DFT results

Hf5Ni (space group P4/mmm, No. 123), lattice parameters set to Hf5Pd values / PBEsol+DMFT / largest long-lived d-shell local moment in the paramagnetic state 0.116 μB / largest instantaneous d-electron local moment 1.038 μB / quasiparticle mass enhancement 1/Z 1.069
L12 FePd3, pressurized to 5 GPa / r2SCAN+SOC / DOS within ~0.2 eV of EF 0.636 states/eV per atom / largest local spin magnetic moment μ_spin 3.481 μB / largest single-atom μ_orb (magnitude) 0.059 μB; vs experimental value: FePd3 (Cu3Au type, Pm-3m) at ambient pressure: ordered moment 2.7 μB (for Fe)
CdHg3ZnS5 (space group R3m, No. 160), pressurized to 1.5 GPa / DFT-r2SCAN / (V − V0)/V0 -2.302 %
ordered Ta0.5Nb1.5Se (space group P4mm, No. 99), biaxially strained by -1.5% in the (001) plane / LDA (VWN) / DOS within ~0.2 eV of EF 0.731 states/eV per atom
V2ZnN (space group R-3m, No. 166) / DFT-r2SCAN / mean atomic volume 11.5 Å³ per atom
AuPd2Sn2Sb (space group R-3m, No. 166) / DFT-r2SCAN / formation energy -0.20 eV atom⁻¹
BeZn2CdSeTe3 (space group Pm, No. 6), pressurized to 4 GPa / DFT-PBEsol / lowest zone-center optical phonon frequency (negative if imaginary) 27.35 cm-1
Ta3In (space group P4/mmm, No. 123), +2.4% strain applied along the [001] axis / DFT (LDA) / DOS within ~0.2 eV of EF 0.555 states/eV per atom / average Fermi velocity 3.692 10⁵ m/s / strain energy 3.865 meV/atom / longitudinal stress in uniaxial tension (+) or compression (−) 3.068 GPa
LaYO2 (space group R-3m, No. 166) / DFT (LDA) (remark: without LO-TO splitting) / highest-frequency Γ mode without LO–TO splitting 590 cm-1
SiC (space group P42/mnm, No. 136) / MS-PBEl / mean atomic volume 10.9 Å³ per atom; vs experimental value: SiC (R3m): volume 10.35 Å³/atom (diffraction)
AlGa2AsO7 (space group Cm) / DFT-r2SCAN / mean atomic volume 11.2 Å³ per atom
CaPtBN (space group P4/nmm), on the lattice of CaNiBN / DFT-PBEsol / average nearest-neighbor distance 1.792 Å / ⟨d⟩ from the Pt site to its 4 NNs 2.176 Å
Au2In (space group Fd-3m) / HISS (remark: without LO-TO splitting) / highest-frequency Γ mode without LO–TO splitting 210 cm-1
Rb2TlTaSe4 (space group I-42m, No. 121) / TM / formation energy -0.95 eV atom⁻¹
Ca2CdI6 (space group P-31m) / r2SCAN+D3(BJ) (remark: doubtful) / electron effective mass 0.58 m_e
Sc2S3 (space group R-3c), +1.6% biaxial strain in the (11-20) plane, other dimensions held / DFT-PBEsol / lowest zone-center optical phonon frequency (negative if imaginary) 111.3 cm-1 / mean clamped-ion dielectric constant 8.640 / n_avg (long-wavelength limit, mean over directions) 2.939
cubic double perovskite Sr2AlTaO6, pressurized to 2 GPa / vdW-DF-C09 / theoretical minimum direct energy gap 3.601 eV
CoBiS (space group Pmn21, No. 31) / DFT-r2SCAN / a 3.688 Å / lattice constant b 4.980 Å / c 5.954 Å / theoretical density 9.111 g/cm3 / average nearest-neighbor distance 2.374 Å / shortest Co–X distance (X in the first shell) 2.276 Å
Ga4B2N4AsP (space group Cm, No. 8) / SCAN+rVV10 / orientationally averaged effective hole mass (harmonic average) 0.310 m_e / enthalpy of mixing ΔH_mix from the Imm2 end members Ga2BN2P and Ga2BN2As 1.668 meV/atom
Zn2SeTe (space group R3m) / r2SCAN+rVV10 / mean atomic volume 25.2 Å³ per atom
TaNbFe (space group Imma, No. 74) / DFT-PBEsol / theoretical density 11.98 g/cm3 / average nearest-neighbor distance 2.587 Å / a 5.177 Å / lattice constant b 5.256 Å / c 6.719 Å / ⟨d⟩ from the Fe site to its 12 NNs 2.747 Å
Sb2Se5 (space group C2/c, No. 15) / DFT-PBEsol / mean atomic volume 26.1 Å³ per atom
Na2ScInCl6 (space group R3, No. 146) / AK13 / mean clamped-ion dielectric constant 2.817 / n_avg (long-wavelength limit, mean over directions) 1.679 / extraordinary minus ordinary refractive index 0.001
Nb6C2O3N (space group Cm, No. 8) / MACE-MPA-0 (machine-learned potential) (remark: doubtful: it relaxed to a cell whose proportions differ from the given one's by over 8%) / formation energy -1.17 eV atom⁻¹